Computed values

Formula, Space group, Case, Method, Remark, Result, lab value
Ni2LaB2C, I4/mmm, -, PBEsol+SOC, -, electronic density of states near the Fermi level (within about 0.2 eV) 0.371 states/eV per atom, -
tetragonal CHN, I4mm, at 1.5 GPa, HSE06+D3, -, calculated minimum direct band gap 8.296 eV, -
CoTe5, P2/m, at 2 GPa, BEEF-vdW, without LO-TO splitting, highest Γ-point phonon frequency 212 cm-1, -
ordered Hf1.5Zr0.5TaN3, C2, -, DFT-PBEsol, doubtful: the cell and its end members may not have kept one structure, energy relative to the composition-weighted average of Hf2TaN3 and Zr2TaN3 in their Immm forms -1.953 meV/atom, -
GeSn2, P3m1, "ε_[0001] = +1.5%, uniaxial", revTPSS, -, calculated energy gap 0.00 eV, -
K2GeH6, Fm-3m, -, DFT-PBEsol, -, C44 12.76 GPa; VRH Poisson's ratio 0.253; polycrystalline P-wave velocity 3.944 km s⁻¹; vt (polycrystal) 2.269 km s⁻¹; Debye temperature ΘD from the average sound velocity 320.0 K, -
ordered Sn0.5Si0.5O2, I-4, -, GLLB-SC, -, calculated energy gap 6.50 eV, -
CuNiRuTa, Pmmm, (001)-plane biaxial strain: -2.4%, MS0, -, volume per atom 12.6 Å³ per atom, -
Al3AsSb2, Imm2, -, DFT-PBEsol, -, lowest zone-center optical phonon frequency (negative if imaginary) 62.92 cm-1, -
BeZn3N2O, P4/mmm, -, DFT-r2SCAN, -, calculated energy gap 0.00 eV, -
ZnSr3N2O, P4/mmm, same cell size and shape as Ba3ZnN2O, LAK, -, calculated minimum direct band gap 1.074 eV, -
AlIrZrMg, F-43m, -, DD-RSH-CAM, -, calculated energy gap 1.15 eV, -
C15 V2Ta, -, -, DFT-PBEsol, -, formation enthalpy -0.11 eV atom⁻¹, -
Ti2In2O7, C2/m, -, PBEsol+DMFT, -, calculated energy gap 4.75 eV, -
Pd7Ca, Fm-3m, -, HSE12, without LO-TO splitting, highest Γ-point phonon frequency 251 cm-1, -
GaAcSrO4, I4mm, -, DFT-r2SCAN, doubtful, directional harmonic mean hole mass ⟨1/mh*⟩⁻¹ 1.948 m0, -
Al2S2Se, Cc, -, PET-OMat-S (machine-learned potential), -, formation enthalpy -0.99 eV atom⁻¹, -
W3Nb, Pm-3n, -, DFT-PBEsol, -, volume per atom 16.4 Å³ per atom, -
ordered Ba0.5Ca0.5As, P-6m2, "ε_[1-100] = -1%, uniaxial", SG4, -, elastic strain energy 0.552 meV/atom; axial stress under uniaxial loading (tensile positive) -0.546 GPa, -
W5Cr4V3, Imm2, -, DFT-PBEsol, -, volume per atom 13.6 Å³ per atom, -
beta-Si3N4, P6_3/m, "[0001], [1-100] shear strain component = +2.25%", DD-RSH-CAM, -, calculated energy gap 6.99 eV, unstrained Si3N4 (amorphous): band gap 5.0 eV (298 K)
ZrV2CN2, Imm2, on the lattice of ZrNb2CN2, DFT-r2SCAN, -, mean distance to the closest neighbouring atom 2.132 Å; mean distance d_avg of the 6 nearest atoms from the V site 2.235 Å, -
MgZnO2, P3m1, -, SCAN, -, calculated minimum direct band gap 2.059 eV, "MgZnO2 (alloy, P63mc): band gap 4.5 eV (film)"
GaCo2Hf, Fm-3m, -, BEEF-vdW, -, total magnetic moment per atom 0.25 μB/atom, saturation moment per atom 0.15 μB
Zn2MgSeTe2, P3m1, -, PET-MAD-S 1.6 (machine-learned potential), -, incompressibility 44 GPa, -
Ba4OSe3, R-3m, -, SevenNet-l3i5 (machine-learned potential), -, lowest zone-center optical phonon frequency (negative if imaginary) -102.1 cm-1, -
Pb2Cs2O3, R-3m, -, r2SCAN+rVV10, -, volume per atom 26.4 Å³ per atom, -
MgAg2GeS4, P-42m, -, DFT-PBEsol, -, polycrystalline shear modulus in the Voigt-Reuss-Hill approximation 17.97 GPa; Young's modulus (Voigt–Reuss–Hill average) 49.35 GPa; C11 79.27 GPa; C12 58.16 GPa; C13 56.62 GPa, -
CrTi4, I4/m, +3% biaxial (001) strain at constant perpendicular cell length, DFT-r2SCAN, -, electronic density of states near the Fermi level (within about 0.2 eV) 1.270 states/eV per atom; elastic strain energy 22.33 meV/atom; avg. in-plane stress (+ = tension) 6.932 GPa, -
Ta2ZrSi2C5, P3m1, -, r2SCAN+SOC, -, electronic density of states near the Fermi level (within about 0.2 eV) 0.306 states/eV per atom, -
SnCu7, Fm-3m, -, HSE12, -, electronic density of states near the Fermi level (within about 0.2 eV) 0.227 states/eV per atom, -
BiAg3Se4, P-43m, -, BLYP, -, electronic density of states near the Fermi level (within about 0.2 eV) 0.851 states/eV per atom, -